Ag3SiP7 (space group P2_1/m) | PET-OMat-S (machine-learned potential) | volume: 19.1 Å³/atom
normal spinel MgIn2S4 | r2SCAN | lowest optical phonon at the zone centre (negative if imaginary): 53.27 cm⁻¹
FeCoPdNi (space group Pmmm) | EAM (force field) | lowest optical phonon at the zone centre (negative if imaginary): 150.0 cm⁻¹
ScGaAl2O6 (space group Cm) | SevenNet-0+D3(BJ) (machine-learned potential) (remark: without LO-TO splitting) | highest zone-center phonon frequency: 811 cm-1
GeSc2Se2Te2 (space group Imm2) | PBEsol | volume: 25.9 Å³/atom
VSn2S6 (space group P-3m1) | PBE+D3(BJ) | formation energy: -0.60 eV/atom
GdPd3 (space group Pm-3m), +1.6% biaxial (110) strain at constant perpendicular cell length | PBEsol | net magnetic moment: 1.78 μB/atom; vs experiment: unstrained GdPd3 (cubic AuCu3 type, Pm-3m): saturation moment per atom 1.75 μB (1.8 K, isothermal magnetisation)
ordered Mg0.5Zn0.5Se (space group P3m1), ε_biax = +1.6% in the (0001) plane | PET-OMAD-S+D3(BJ) (machine-learned potential) | volume: 23.9 Å³/atom
ordered In0.5Ga0.5Sb (space group P3m1), ε_biax = +1% in the (0001) plane | CHGNet 0.3.0 (machine-learned potential) | lowest optical phonon at the zone centre (negative if imaginary): 27.61 cm⁻¹
ZrTaSi4 (space group F222), fixed TiTaSi4 cell | SCAN | calculated band gap: 0.00 eV
Ge4SSe3 (space group Pmm2), at 6 GPa | rev-vdW-DF2 | lattice constant a: 3.868 Å | lattice constant b: 3.857 Å | lattice constant c: 10.57 Å | density: 5.889 g/cm³ | mean distance to the nearest neighbour: 2.494 Å | shortest distance from Ge to its first shell of neighbours: 2.381 Å
MgZnSi2N4 (space group Pc), at a pressure of 10 GPa | PBEsol | volume: 10.0 Å³/atom
NaLiAs2Se4 (space group Cm), [010] axis strained uniaxially by -2% | HSE06 | calculated smallest direct gap: 0.883 eV
MnZnSe2 (space group P3m1), -0.8% biaxial strain in the (11-20) plane | PBEsol | largest spin moment on one atom: 4.176 μB | energy relative to the unstrained cell: 0.941 meV/atom | mean in-plane stress, positive in tension: -0.683 GPa
K2PbSnO3 (space group C2), -1% biaxial strain in the (001) plane | PBE+D3(BJ) | calculated smallest direct gap: 1.152 eV
Rb2AuGaH6 (space group Fm-3m) | PET-MAD-S 1.6 (machine-learned potential) | formation energy: -0.05 eV/atom
Al2AsSb (space group R3m), +2.4% biaxial strain in the (10-10) plane, other dimensions held | LDA | energy relative to the unstrained cell: 13.38 meV/atom | mean in-plane stress, positive in tension: 3.356 GPa
CoP (space group P-6m2) | PBEsol | volume: 11.7 Å³/atom; vs experiment: CoP (Pnma): volume 11.66 Å³/atom (diffraction)
ordered Sn0.25Si0.75O2 (space group Immm), ε_biax = -3% in the (010) plane | PBE+D3 | calculated band gap: 4.14 eV
LaAlSi (space group I4_1md), ε_biax = +1% in the (001) plane | PET-OMat-S (machine-learned potential) | energy relative to the unstrained cell: 1.860 meV/atom | mean in-plane stress, positive in tension: 1.284 GPa
La2AgZnSb4 (space group P-4m2), ε_biax = -1% in the (001) plane | PBE | density of states within about 0.2 eV of the Fermi level: 0.211 states/eV per atom | energy relative to the unstrained cell: 1.902 meV/atom | mean in-plane stress, positive in tension: -1.043 GPa
CoNi3W8 (space group Pm-3m) | PBEsol | density: 15.15 g/cm³ | mean distance to the nearest neighbour: 2.469 Å | lattice constant a: 5.717 Å | mean distance from the W site to its 4 nearest neighbours: 2.476 Å
B2 ScAg | PET-OMAD-S (machine-learned potential) | shear modulus (Hill average): 32.17 GPa | Young's modulus (Hill average): 85.75 GPa | elastic constant C11: 107.4 GPa | elastic constant C12: 74.56 GPa | elastic constant C44: 50.31 GPa | Poisson's ratio (Hill average): 0.333
Ag5CuSn2 (space group Pm), +3% biaxial strain in the (001) plane | LDA | calculated band gap: 0.00 eV
Sb2SSeI2 (space group Pmn21), -1.2% uniaxial strain along [010] | PBE+D3(BJ) | mean electron effective mass: 0.32 m_e
B2 ZrRu | SCAN | volume: 17.1 Å³/atom; vs experiment: volume 17.16 Å³/atom (diffraction)
LaZn3B (space group Pm-3m), at 4 GPa | PET-OMat-S (machine-learned potential) | shear modulus (Hill average): 12.43 GPa | Young's modulus (Hill average): 35.54 GPa | elastic constant C11: 103.0 GPa | elastic constant C12: 75.31 GPa | elastic constant C44: 11.55 GPa | Poisson's ratio (Hill average): 0.430
MnFeNi6 (space group P4/mmm), ε_biax = -3% in the (001) plane | PBEsol | net magnetic moment: 1.17 μB/atom
NbSnS3Se (space group P3m1) | r²SCAN+rVV10 (remark: doubtful: it includes the strain energy of another functional's geometry) | formation energy: -0.79 eV/atom
ordered Sn0.5Ge0.5O2 (space group Cmmm), ε_biax = +0.75% in the (001) plane | PBEsol | energy relative to the unstrained cell: 1.038 meV/atom | mean in-plane stress, positive in tension: 2.398 GPa
half-Heusler ScAuSn | PBEsol | bulk modulus: 103 GPa
CuPt-ordered InP0.5As0.5, ε_biax = +1% in the (0001) plane | GFN1-xTB (tight binding) (remark: without LO-TO splitting) | highest zone-center phonon frequency: 321 cm-1